| crystal | symmetry | system | theory | remark | result | observed |
|---|---|---|---|---|---|---|
| Al1 B2 N3 | Fmm2 | at 1.5 GPa | rev-vdW-DF2 | - | volume 10 Å³ per atom | - |
| ordered Ga0.5Al0.5P | P3m1 | at 2 GPa | PBEsol | without LO-TO splitting | highest zone-center phonon frequency 456 cm⁻¹ | - |
| Pt4SiGe3 | Pm | - | PBE | - | density of states within about 0.2 eV of the Fermi level 0.248 states/eV per atom | - |
| nickelous oxide | P4/nmm | - | rev-vdW-DF2 | doubtful | net magnetic moment 0.0 μB per atom | - |
| aurous chloride | - | atomically thin sheet, +1% biaxial strain in its plane | SCAN | - | ionization potential 5.7 eV | - |
| cubic Rb2AgSbCl6 | - | - | TPSS | - | volume 31 Å³ per atom | - |
| ZrS | P4/nmm | -1% biaxial strain in the (100) plane | PBE | - | density of states within about 0.2 eV of the Fermi level 0.615 states/eV per atom; mean Fermi velocity 5.325 10⁵ m/s; energy relative to the unstrained cell 1.692 meV/atom; mean in-plane stress, positive in tension -1.373 GPa | - |
| tetragonal PbTiO3 | P4mm | - | GW (G0W0 from PBE) | - | calculated band gap 3.5 eV | - |
| In3P2As | P3m1 | - | GW (G0W0 from LDA) | - | calculated band gap 0.7 eV | - |
| Ir2PtNiSi4 | Pm | - | PBE | doubtful: it includes the strain energy of another functional's geometry | formation energy -0.6 eV per atom | - |
| Fe1 Ni2 Pt1 | Pmm2 | - | PBE | - | volume 12 Å³ per atom | - |
| ordered In0.5Al1.5O3 | Cm | on the lattice of InGa3O6 | PBE | - | mean distance to the nearest neighbour 1.893 Å; mean distance from the Al site to its first shell of neighbours 1.996 Å | - |
| diniobium pentoxide | Pmmn | +2.25% biaxial strain in the (010) plane | HSE06@PBE | - | calculated smallest direct gap 5.024 eV | unstrained Nb2O5 (orthorhombic, Pbam): band gap 3.5 eV |
| niobium monophosphide | I41md | -2% uniaxial strain along [110] | PBEsol | without LO-TO splitting | highest zone-center phonon frequency 394 cm⁻¹ | unstrained NbP (I41md): highest zone-centre phonon 391 cm⁻¹ (single crystal, Raman at room temperature) |
| Ga4PAs3 | Pmm2 | - | TPSS | - | mean electron effective mass 0.06 electron masses | GaP0.25As0.75 (alloy, F-43m): electron mass 0.15 m_e (5.7e+18 carriers per cm³, 300 K, n-type, reflectivity and Faraday rotation) |
| Al1 Ni2 Sb1 | Pmn21 | - | LDA | - | density of states within about 0.2 eV of the Fermi level 0.370 states/eV per atom | - |
| rock salt lithium chloride | Fm-3m | +2% uniaxial strain along [111] | PET-MAD-S 1.6 (machine-learned potential) | - | lowest optical phonon at the zone centre (negative if imaginary) 180.4 cm⁻¹ | - |
| Cr4 Mn3 Na1 O12 | Im-3 | - | r2SCAN | - | largest spin moment on one atom 3.820 μB | - |
| rhombohedral Bi | R-3m | - | PBE | - | highest zone-centre vibration of the computed cell 102.6 cm⁻¹ | - |
| ordered Mg0.25Zn0.75O | P3m1 | +0.8% biaxial strain in the (0001) plane | PET-OMat-S (machine-learned potential) | - | energy relative to the unstrained cell 1.018 meV/atom; mean in-plane stress, positive in tension 1.650 GPa | - |
| Co3 Ni2 Si10 | C2/m | -4.5% biaxial strain in the (001) plane, other dimensions held | PBEsol | - | density of states within about 0.4 eV of the Fermi level 0.177 states/eV per atom; energy relative to the unstrained cell 79.84 meV/atom; mean in-plane stress, positive in tension -25.10 GPa | - |
| Hf1 Mo1 N2 | P-3m1 | - | WC | - | density of states within about 0.2 eV of the Fermi level 0.315 states/eV per atom | - |
| Ga1 Ge1 Ti3 V3 | R3 | - | PET-OMAD-S (machine-learned potential) | - | lowest optical phonon at the zone centre (negative if imaginary) 121.4 cm⁻¹ | - |
| AlGaN2 | R3m | - | HSE06@PBE | - | calculated band gap 3.8 eV | - |
| Al1 As1 La1 P1 | P3m1 | on the lattice of InAlPAs | MACE-MPA-0 (machine-learned potential) | without LO-TO splitting | highest zone-center phonon frequency 396 cm⁻¹ | - |
| Cr1 O6 Te1 | P4mm | at 20 GPa | PBEsol | - | change in volume -9.674 % | - |
| Ag1 H2 Na1 O2 | P21212 | +2% uniaxial strain along [100] | PBEsol | - | energy relative to the unstrained cell 0.411 meV/atom; uniaxial stress, positive in tension 0.782 GPa | - |
| ordered Mg0.5Zn0.5O | P3m1 | +0.8% biaxial strain in the (0001) plane | PET-MAD-S 1.6 (machine-learned potential) | - | energy relative to the unstrained cell 0.940 meV/atom; mean in-plane stress, positive in tension 1.580 GPa | - |
| Co1 Ge2 Ni1 | Pmc21 | +2% biaxial strain in the (100) plane, other dimensions held | CHGNet 0.3.0 (machine-learned potential) | - | energy relative to the unstrained cell 7.928 meV/atom; mean in-plane stress, positive in tension 4.359 GPa | - |
| ordered Sn0.4Ge0.6 | R-3m | -1.6% biaxial strain in the (0001) plane | GFN1-xTB (tight binding) | - | volume 27 Å³ per atom | - |
| Bi1 Cl6 Na1 Rb2 | P4/mmm | +1% biaxial strain in the (001) plane | PBE | - | energy relative to the unstrained cell 1.013 meV/atom; mean in-plane stress, positive in tension 0.532 GPa | - |
| W2MoSi6 | C222 | at 12 GPa | PBEsol | - | longest distance from Mo to its first shell of neighbours 2.629 Å; change in volume -4.595 % | - |